Computed values

Compound & Space group & Case & experiment & Theory & Remark & Result \\
\hline
B1 germanium carbide & - & - & - & DFT-LDA & - & average volume per atom 10 Å³ per atom \\
HfTe₄V & - & two-dimensional (2D) nanosheet & - & HSEsol & - & calculated VBM–CBM gap 0.0 eV \\
CdZnSc4O8 & F-43m & - & - & vdW-DF-cx & - & ΔH_f -3.1 eV atom⁻¹ \\
cubic titanium hydride & - & - & volume 7.42 Å³/atom (diffraction) & r2SCAN meta-GGA & - & average volume per atom 7 Å³ per atom \\
WHfO4 & Cmmm & +1.2% biaxial strain in the (001) plane & - & MACE-MPA-0 (machine-learned potential) & doubtful: it relaxed to a cell whose proportions differ from the given one's by over 8% & E_strain 2.635 meV/atom; mean in-plane stress σ_∥ (positive = tensile) 2.760 GPa \\
BrCsI₅RbSi & No. 44 & +0.8% isotropic strain within the (001) plane & - & DFT (PBE) & - & calculated VBM–CBM gap 0.4 eV \\
CrN₄Nb₂W & No. 38 & -2% isotropic strain within the (001) plane & - & DFT (PBE) & - & net spin moment 0.2 Bohr magnetons per atom \\
rhombohedral bismuth ferrite & No. 161 & at p = 1.5 GPa & - & DFT (PBE) & - & change in cell volume -1.523 % \\
K5AgS3 & P-62m & - & - & r2SCAN+rVV10 & - & effective mass of electrons 0.34 mₑ \\
Li₃Na₁₁Ni₂O₉ & No. 1 & - & - & PBE+U & - & net spin moment 0.2 Bohr magnetons per atom \\
MoN₂Ti & No. 123 & - & - & PET-OMat-S (machine-learned potential) & - & average volume per atom 10 Å³ per atom \\
ordered Ge₀.₂₅Si₀.₇₅O₂ & No. 65 & -0.5% isotropic strain within the (001) plane & - & DFT (PBEsol) & - & longest Ge bond length in the first coordination shell 1.884 Å; relative change in the (001) interplanar spacing 0.272 % \\
CoPd3Ni2Si3 & P3m1 & - & - & TPSS & - & density of states N(E) averaged over approximately E_F ± 0.2 eV 0.420 states/eV per atom \\
ordered Al₀.₅Ga₀.₅As & No. 8 & - & - & DFT-LDA & - & energy relative to the ordered Pm structure -0.002 meV/atom \\
cubic lanthanum chromite & - & - & - & DFT (PBEsol) & not the ground state & net spin moment 0.6 Bohr magnetons per atom \\
ordered CdS₀.₅Te₀.₅ & No. 115 & +1.5% isotropic strain within the (110) plane & - & GW (G₀W₀@PBE) & - & calculated minimum direct band gap 1.000 eV \\
AsGa₃PSb & No. 8 & - & - & MS2 & - & calculated VBM–CBM gap 0.8 eV \\
ordered Zr₀.₅Ti₀.₅N & No. 123 & [001] axis strained by +1%, remaining dimensions unchanged & - & WC & - & density of states N(E) averaged over approximately E_F ± 0.2 eV 0.435 states/eV per atom \\
ordered In₀.₅Al₀.₅As₀.₅Sb₀.₅ & No. 160 & - & - & DFT-LDA & - & average volume per atom 28 Å³ per atom \\
LuS₇ScSi₂ & No. 5 & at p = 8 GPa & - & PET-OMAD-S (machine-learned potential) & - & average volume per atom 19 Å³ per atom \\
SnTe₂Zn & - & two-dimensional (2D) nanosheet & - & DFT (PBEsol) & - & lattice parameter a 4.243 Å; average nearest-neighbor distance ⟨d_NN⟩ 2.688 Å; vertical height h between the lowest and highest atoms 5.032 Å; minimum first-shell distance around Sn 2.723 Å; longest Sn bond length in the first coordination shell 2.922 Å \\
Al4TeSeS2 & - & sheet & - & r2SCAN+D3(BJ) & - & calculated minimum direct band gap 1.805 eV \\
AuInMnNi & No. 215 & - & - & DFT (PBEsol) & - & net spin moment 1.0 Bohr magnetons per atom \\
Sn4SiGe3 & P3m1 & +1.2% shear strain between [0001] and [11-20] & - & DFT (PBE) & - & density of states N(E) averaged over approximately E_F ± 0.2 eV 0.035 states/eV per atom; E_strain 0.338 meV/atom; shear stress τ 0.315 GPa \\